Simulation summary

LaCoGe3 [I4mm] by LAK => longitudinal speed of sound 4.83 km/s, transverse speed of sound 2.81 km/s, Debye temperature 346 K
orthorhombic vanadium hemicarbide [Pbcn, orthorhombic] by BEEF-vdW => energy of formation -0.5 eV per atom [experimental value: V2C (phase not stated): formation enthalpy -35.4 kcal/mol (298 K)]
ilmenite-type sodium metabismuthate by BEEF-vdW => calculated least direct gap 1.22 eV
rock-salt YbSe [Fm-3m] by LDA => isotropic shear modulus 48.9 GPa, isotropic Young's modulus 118 GPa, isotropic Poisson's ratio 0.204, elastic constant C11 181 GPa, elastic constant C12 8.9 GPa, elastic constant C13 8.9 GPa
DyVO4 [I41/amd], on the r2SCAN structure by DD-RSH-CAM (remark: 4f levels left out) => calculated least direct gap 6.09 eV [experimental value: band gap 3.65 eV (powder, diffuse reflectance)]
scheelite-type SrMoO4 [I41/a] by optB86b-vdW (remark: without LO-TO splitting) => top optical phonon 875 cm⁻¹ [experimental value: highest zone-centre phonon 886 cm⁻¹ (powder, FT-Raman)]
beta-pyrochlore Os₂KO₆ by BEEF-vdW => longitudinal speed of sound 6.01 km/s, transverse speed of sound 3.50 km/s, Debye temperature 470 K [experimental value: Debye temperature 280 K (β-pyrochlore)]
trigonal N₆H₂₄Sb₄S₃O₁₂F₁₂ [P3, trigonal] by revPBE+D3 => energy of formation -1.2 eV per atom
B2 MgAg [Pm-3m] by PET-OMat, Reuss's bound at 300 K, on a structure that the potential relaxed and DFT didn't => bulk modulus 57 GPa [experimental value: bulk modulus 65.5 GPa (beta', single crystal, 300 K, from single-crystal elastic constants)]
titanium(III) nitride by revTPSS => longitudinal speed of sound 10.1 km/s, transverse speed of sound 6.03 km/s, Debye temperature 935 K [experimental value: longitudinal speed of sound 9.4 km/s (Brillouin scattering), transverse speed of sound 5.72 km/s (Brillouin scattering), Debye temperature 636 K (B1, calorimetric, computed per mole of metal atoms only, low-temperature specific heat)]
rock-salt zirconium(IV) carbide by vdW-DF3-opt2 => energy of formation -1.0 eV per atom [experimental value: formation enthalpy -48.5 kcal/mol (298 K)]
monoclinic CuCaP₂O₇ [P2₁/c, monoclinic] by RPBE (remark: of the electrons alone, at long wavelengths) => refractive index 1.87, birefringence 0.208
chiolite (Al₃Na₅F₁₄) by RPBE => lattice constant a 7.295 Å, lattice constant c 10.803 Å [experimental value: a = 7.014, c = 10.402 Å (chiolite, single crystal, 298 K, X-ray diffraction)]
Heusler SnVNi₂ by r2SCAN+D3 => volume 13 Å³ per atom [experimental value: volume 13.74 Å³/atom (diffraction)]
trirutile zinc antimonate by rVV10 => volume 12 Å³ per atom [experimental value: volume 11.19 Å³/atom (diffraction)]
orthorhombic GaPd₂ [Pnma, orthorhombic] by rev-vdW-DF2 => volume 15 Å³ per atom [experimental value: volume 14.43 Å³/atom (295 K, diffraction)]
cubic CdYb₂S₄ [Fd-3m, cubic] by BEEF-vdW (remark: in its own antiferromagnetic order) => net moment 0.0 μB per atom
cubic Sn₇Ru₃ [Im-3m, cubic] by vdW-DF2 => volume 24 Å³ per atom [experimental value: volume 20.46 Å³/atom (293 K, diffraction)]
monoclinic Mo₂Bi₂O₉ [P2₁/c, monoclinic] by HSE06 => volume 15 Å³ per atom [experimental value: volume 14.81 Å³/atom (diffraction)]
CdCl2 [R-3m] by BEEF-vdW, with its ensemble's spread => energy of formation -1.2 eV per atom [experimental value: formation enthalpy -391.5 kJ/mol (C19, 298.15 K)]
orthorhombic V₄KO₁₀ [Cmcm, orthorhombic] by r2SCAN+rVV10 => spin moment of V 0.24 μB
orthorhombic Ga₂Na₂GeS₆ [Fdd2, orthorhombic] by r2SCAN0 => calculated least direct gap 4.95 eV [experimental value: band gap 3.1 eV]
cerussite (lead(II) carbonate) by GGA-PBEsol => lattice constant a 6.093 Å, lattice constant b 5.160 Å, lattice constant c 8.488 Å [experimental value: a = 5.182, b = 8.495, c = 6.144 Å (aragonite type, single crystal, 300 K, Pmcn setting, single-crystal XRD, on the paper's own axes)]
rock-salt ytterbium(III) phosphide by BLYP => volume 24 Å³ per atom [experimental value: volume 21.39 Å³/atom (diffraction)]
orthorhombic VAg₂I₃O₁₁ [Pbca, orthorhombic] by PBE+D3 => energy of formation -0.7 eV per atom
orthorhombic dirhodium trisulfide [Pbcn, orthorhombic] by PBE+D3 => volume 15 Å³ per atom [experimental value: volume 15.54 Å³/atom (diffraction)]
orthorhombic palladium disulfide by r2SCAN+rVV10 => cohesive energy 3.88 eV per atom
rhombohedral trinickel tellurate [R3, rhombohedral] by optB88-vdW => longitudinal speed of sound 6.58 km/s, transverse speed of sound 3.41 km/s, Debye temperature 518 K
triclinic InHg₇S₆Cl₅ [P-1, triclinic] by B3LYP (remark: it relaxed far from the starting structure) => lattice constant a 7.823 Å, lattice constant b 11.360 Å, lattice constant c 14.460 Å, cell angle α 111.17 degrees, cell angle β 107.61 degrees, cell angle γ 89.97 degrees
B20 RuGe by SCAN => lattice constant a 4.829 Å [experimental value: a = 4.846 Å (FeSi type, x-ray diffraction)]
magnesium metasilicate ilmenite by SCAN => bulk modulus 216 GPa [experimental value: bulk modulus 212 GPa (ilmenite, 300 K)]
sylvanite AuAgTe₄ by B3LYP => bulk modulus 20 GPa [experimental value: bulk modulus 41.1 GPa (low-pressure monoclinic P2/c, single crystal, 300 K, high-pressure XRD)]